formula, symmetry, system, functional, remark, result, experimental value
Rh2PdAuNi4Ge4, I4mm, +0.8% biaxial strain in the (001) plane, HSEsol, -, "density of states within about 0.4 eV of the Fermi level 0.185 states/eV per atom; energy relative to the unstrained cell 1.553 meV/atom; mean in-plane stress, positive in tension 2.344 GPa", -
NaMoCl6, R-3, +3% uniaxial strain along [0001], r²SCAN, without LO-TO splitting, highest zone-center phonon 360 cm-1, -
cinnabar-type cadmium telluride, -, -, LDA, without LO-TO splitting, highest zone-center phonon 177 cm-1, CdTe (F-43m): highest zone-centre phonon 141 cm⁻¹ (Raman scattering)
antiperovskite Ti3InN, -, +4.5% uniaxial strain along [001], LDA, -, theoretical band gap 0.00 eV, -
Mg2Pb2Se3Te, Cm, -, MS0, -, theoretical smallest direct gap 1.638 eV, -
Cd2SiS4, I-42m, +3% uniaxial strain along [100], vdW-DF3-opt1, -, volume 24.2 Å³/atom, -
palladium nickel germanide PdNiGe2, Pmc21, -, PET-OMat-S (machine-learned potential), -, volume 15.1 Å³/atom, -
Ca3WO6 (tricalcium tungstate), C2/m, +1.5% uniaxial strain along [100], HSE06, -, theoretical smallest direct gap 4.592 eV, -